{"formula": "Lu2In2Hf3O12", "sg": "P-1", "xc": "HSE06", "calculated least direct gap [eV]": 4.96}
{"formula": "Cs3AlH4I2", "sg": "C2", "xc": "HSE06", "calculated least direct gap [eV]": 5.21}
{"formula": "Sr4Cu3MnO9", "sg": "Pm-3n", "xc": "r2SCAN", "calculated least direct gap [eV]": 0.56}
{"formula": "Rb2AlS2I", "sg": "Cmmm", "xc": "HSEsol", "calculated least direct gap [eV]": 4.14, "density [g/cm³]": 2.82, "energy above competing phases [meV/atom]": 52}
{"formula": "kesterite Cu2ZnSiS4", "sg": "I-4", "experiment": "Cu2ZnSiS4 (wurtz-stannite, Pmn21): smallest direct gap = 3.39 eV (single crystal, E perpendicular to c, extrapolated to 0 K, piezoreflectance)", "xc": "HSE06", "calculated least direct gap [eV]": 2.99}
{"formula": "Bi2HgSe4", "sg": "Cmc21", "xc": "HSE06", "calculated least direct gap [eV]": 1.43}
{"formula": "orthorhombic-II HfO2", "experiment": "HfO2 (monoclinic, P21/c): smallest direct gap = 5.61 eV (powder, 300 K, diffuse reflectance); HfO2 (tetragonal, P42/nmc): density = 10 g/cm³ (high-temperature form)", "xc": "HSE06", "calculated least direct gap [eV]": 5.01, "density [g/cm³]": 11.78, "energy above competing phases [meV/atom]": 132}
{"formula": "Mn2VO4", "sg": "Imma", "xc": "r2SCAN", "calculated least direct gap [eV]": 0.38}
{"formula": "BZT (Ba3ZnTa2O9)", "experiment": "density = 7.944 g/cm³ (perovskite, theoretical density from lattice constants)", "xc": "r2SCANh", "calculated least direct gap [eV]": 5.01, "calculated band gap with spin-orbit coupling [eV]": 4.75, "density [g/cm³]": 7.97, "energy above competing phases [meV/atom]": -47}
{"formula": "Li2O", "sg": "P6_3mc", "xc": "PBE", "calculated least direct gap [eV]": 4.35}
{"formula": "K3AgS2", "sg": "Ibam", "xc": "HSE06", "calculated least direct gap [eV]": 3.25}
{"formula": "Rb2PaWO6", "sg": "Fm-3m", "xc": "HSE06", "calculated least direct gap [eV]": 1.35, "density [g/cm³]": 7.71}
{"formula": "H4P2O3", "sg": "C2", "xc": "r2SCAN+D4", "calculated least direct gap [eV]": 6.28}
{"formula": "Be11SiB2C4", "sg": "Pmmn", "xc": "HSE06", "calculated least direct gap [eV]": 0.76}
{"formula": "Rb2KCoF6", "sg": "Fm-3m", "xc": "r2SCAN", "calculated least direct gap [eV]": 2.69}
{"formula": "tetragonal Ba2YTaO6", "experiment": "Ba2YTaO6 (Fm-3m): band gap = 4.6 eV (powder, diffuse reflectance)", "xc": "r2SCANh", "calculated least direct gap [eV]": 4.94, "density [g/cm³]": 7.09, "energy above competing phases [meV/atom]": -87}
{"formula": "TiTaO4", "sg": "Pc", "xc": "r2SCAN+U", "calculated least direct gap [eV]": 1.50}
{"formula": "NaGaSi2O6 clinopyroxene", "xc": "HSE06", "calculated least direct gap [eV]": 6.56}
{"formula": "Fr2HfCl6", "sg": "P-31m", "xc": "HSEsol", "calculated least direct gap [eV]": 5.57, "density [g/cm³]": 4.02, "energy above competing phases [meV/atom]": 99}
{"formula": "RbTlBr3", "sg": "C2/m", "xc": "HSE06", "calculated least direct gap [eV]": 2.41}
{"formula": "Na2NiTi5O12", "sg": "Pm", "xc": "r2SCAN+rVV10", "calculated least direct gap [eV]": 1.72}
{"formula": "LiMnCrF6", "sg": "P4_2nm", "experiment": "LiMnCrF6 (trigonal, P321): density = 3.698 g/cm³ (X-ray density)", "xc": "HSE06", "calculated least direct gap [eV]": 4.91, "density [g/cm³]": 3.63}
{"formula": "CdZnTe2", "sg": "R3m", "xc": "HSE06", "calculated least direct gap [eV]": 1.61}
{"formula": "Rb3Co2O5", "sg": "Cm", "xc": "r2SCAN+U", "calculated least direct gap [eV]": 1.68}